We ran HSE on tungsten on the chromium site (W_Cr) in AlCr₄V (F4̄3m) (sublattice concentration 1/16) and found that its energy of substitution is -0.23 eV.
We ran GGA-PBEsol on a (100) slab of Ni₄CaSb₂ (P4₂/mnm) (film 11.3 angstroms in thickness) and found that its surface energy is 0.99 J m-2.
When rock-salt LuS is calculated with GGA-PBEsol, the lattice parameter a is 5.306 Å. Measurements on LuS (Fm-3m) find a = 5.356 Å (diffraction).
We ran r²SCAN+D3(BJ)+SOC on a (110) slab of Pd₂Sc₂Ge (C2/c) (film 9.5 angstroms in thickness) and found that its workfunction is 3.04 eV.
We ran r²SCAN on lithium on the aluminum site (Li_Al) (site 1 of 2) in D022 Al₃Ti (I4/mmm) (sublattice concentration 1/27) and found that its D(E) averaged from about 0.4 eV below to about 0.4 eV above EF is 0.489 states/eV per atom.
We ran PBEsol+DMFT on ZnTi₂N MAX phase and found that its largest local d moment surviving at long times in the paramagnet is 0.094 μB and its maximum short-time (τ = 0) d-shell moment is 1.574 μB.
We ran GGA-PBEsol on arsenic on the antimony site (As_Sb) (4-fold site) in Pd₂BaSb₂ (P4/nmm) (sublattice concentration 1/12) (remark: doubtful: it relaxed to a cell whose proportions differ from the given one's by over 8%) and found that its energy of substitution is 0.09 eV.
When neutral antisite antimony on the silver sublattice (Sb_Ag) in ordered Rb₀.₅K₁.₅AgSb (Pm) (vs. pure elements, 32 atoms/cell) is calculated with HSE (remark: doubtful: it includes the strain energy of another functional's geometry), the ΔEf is 1.14 eV.